Computed values

Task: estimate the HSE06, as a correction to r2SCAN result for the C3A(01-12) surface (R-3m) (atoms: as cut).
Answer: IP (HSE06) 5.29 eV and electron affinity (EA) from the HSE06 hybrid functional 0.59 eV

Task: estimate the HSE06 hybrid DFT result for Ba2O24Ti11 (P-1).
Answer: E_f -3.18 eV/atom

Q: What does r2SCAN meta-GGA give for the Cu3Pt3S8(0001) surface (R-3m)?
A: The surface energy γ is 0.31 J m-2.

When Ba4Ga4SnSe12 (P-421c) is measured, the band gap is 2.16 eV (tetragonal).
Q: What does HSE06 hybrid DFT give for Ba4Ga4SnSe12 (P-421c)?
A: The calculated bandgap is 2.43 eV.

Q: What does HSE06 hybrid DFT give for Sn4Se3S (Pmn21)?
A: The magnetic moment per atom is 0.00 Bohr magnetons per atom.

Experimentally, TiB (Pnma) has a volume of 10.67 Å³/atom (diffraction).
Q: What does r2SCAN+rVV10 give for TiB (Cmcm) (no spin)?
A: The mean atomic volume is 10.5 Å³/atom.

Task: estimate the r2SCAN+rVV10 result for La3Mg3Ru2 (C2/m).
Answer: E_f -0.17 eV/atom

Task: estimate the derived from HSE06, and from the study of doping limits (r2SCAN, against HSE06's band edges) result for Ca2O8Ti3 (C2/m).
Answer: width of the Fermi-level window between the doping limits 3.00 eV

Q: What does r2SCAN meta-GGA give for CoLa6Pb2 (Fm-3m)?
A: The mean atomic volume is 31.6 Å³/atom.

When Ag2S (acanthite, P21/c) is measured, the formation enthalpy is -32.6 kJ/mol, or -0.113 eV/atom (298.15 K).
Q: What does r2SCAN+rVV10 give for disilver sulfide (Cmcm)?
A: The E_f is -0.11 eV/atom.

Q: What does HSE06 hybrid DFT give for RuTe3V (P21/m)?
A: The calculated bandgap is 0.00 eV.

Task: estimate the HSE06 hybrid DFT result for La7O48Sb8Ti8Y (P312).
Answer: calculated bandgap 4.74 eV